Simulation summary

With r2SCAN+D4, we obtain for A15 Nb3Pb in Pm-3n a net magnetic moment μ of 0.1 μ_B/atom.

With B3LYP, we obtain for MgFe2O4 in Imma a net magnetic moment μ of 0.0 μ_B/atom. When MgFe2O4 (spinel, Fd-3m) is measured, the saturation moment per atom is 0.157 μB (extrapolated to 0 K).

With r2SCAN, we obtain for hexagonal MnCsBr3 in P63/mmc (remark: in its own antiferromagnetic order) a net magnetic moment μ of 0.0 μ_B/atom.

Calculations on Cu12Sb4S13 tetrahedrite with AM05 yield a net magnetic moment μ of 0.0 μ_B/atom.

With r2SCAN, we obtain for berthierite (FeSb2S4) in Pnma (remark: in its own antiferromagnetic order) a net magnetic moment μ of 0.0 μ_B/atom.

With PBEsol, we obtain for D022 Pt3V (remark: in its own antiferromagnetic order) a net magnetic moment μ of 0.0 μ_B/atom. As measured, it has a saturation moment per atom of 0.025 μB (4.2 K, high-field magnetization to 150 kOe).

With HSEsol, we obtain for Nb3Ir in Pm-3n a net magnetic moment μ of 0.0 μ_B/atom.

Calculations on monoclinic NiSO4·H2O in C2/c with rVV10 (remark: in its own antiferromagnetic order) yield a net magnetic moment μ of 0.0 μ_B/atom.